formula & space group & case & functional & Debye characteristic temperature from elastic data [K] & observed \\
\hline
Sr$_{2}$AgSn & #11 & - & r2SCAN & 193.2 & - \\
Eu$_{4}$PdCuZn$_{2}$ & #187 & - & rVV10 & 143.8 & - \\
AuCu$_{2}$Al & #123 & - & PBEsol & 301.9 & - \\
MgNa$_{2}$SnS$_{4}$ & #82 & lattice fixed to that of MgNa$_{2}$SnSe$_{4}$ & r2SCAN & 239.1 & - \\
BaZnInGa2 & Imm2 & - & HSE06 & 259.6 & - \\
RuPd$_{4}$IrSi$_{3}$ & #38 & - & PBEsol & 334.6 & - \\
CSi$_{4}$ & #141 & - & PBEsol & 666.5 & - \\
Ru2RhAl & P4/mmm & - & LDA & 407.9 & - \\
CaHOBr & P63mc & - & r2SCAN & 325.4 & - \\
Mg$_{2}$STe & #122 & - & r2SCAN & 259.3 & - \\
Ni$_{4}$IrCu$_{2}$ & #12 & - & r2SCAN & 418.3 & - \\
CaYCo$_{2}$Ga & #44 & - & r2SCAN & 313.3 & - \\
infinite-layer SrCuO$_{2}$ & - & - & r2SCAN & 496.0 & - \\
TiSiC$_{2}$ & #160 & R3m chemical order, 38% hetero-pairs & PET-OMAD-S (machine-learned potential) & 656.2 & - \\
Pb$_{2}$Sn$_{3}$O$_{8}$ & #12 & lattice fixed to that of Ca$_{2}$Sn$_{3}$O$_{8}$ & r2SCAN & 255.7 & - \\
CsCaP & P4/nmm & - & PBEsol & 199.4 & - \\
Ac2SeTeF2 & P-3m1 & - & r2SCAN & 259.9 & - \\
Mg$_{3}$RuPd$_{2}$InGa$_{2}$ & #38 & - & r2SCAN & 306.1 & - \\
BaGeAs2O8 & C2/m & - & PBEsol & 405.5 & - \\
CaCdAs & #12 & - & PBEsol & 252.2 & - \\
TiBi$_{2}$Sb & #36 & - & PBEsol & 226.6 & - \\
RbK2Cu3P2 & R-3m & - & PBEsol & 235.8 & - \\
HfV$_{2}$N$_{3}$ & #11 & - & PBEsol & 603.7 & - \\
orthorhombic PdGe & - & - & r2SCAN & 314.0 & Debye temperature = 299 K (orthorhombic MnP-type, ceramic, calorimetric, low-temperature specific heat fit below 6 K) \\
In$_{3}$GaP$_{2}$Sb$_{2}$ & #38 & - & MACE-MPA-0 (machine-learned potential) & 220.9 & - \\
Sr2Ni2As2N & C2/m & - & PBEsol & 304.4 & - \\
Ga4Al2P3As3 & Pm & - & GFN1-xTB (tight binding) & 334.9 & - \\
B$_{3}$AlP$_{4}$ & #38 & - & PET-OMat-S (machine-learned potential) & 781.4 & - \\
Sc4SbTe3 & Pmm2 & - & PBEsol & 298.7 & - \\
In6P4SbAs & C222 & - & PBEsol & 257.4 & - \\
alpha-Ta$_{2}$C & #164 & - & r2SCAN & 435.6 & - \\
BaPbHgO2Br2 & Cm & - & r2SCAN & 166.4 & - \\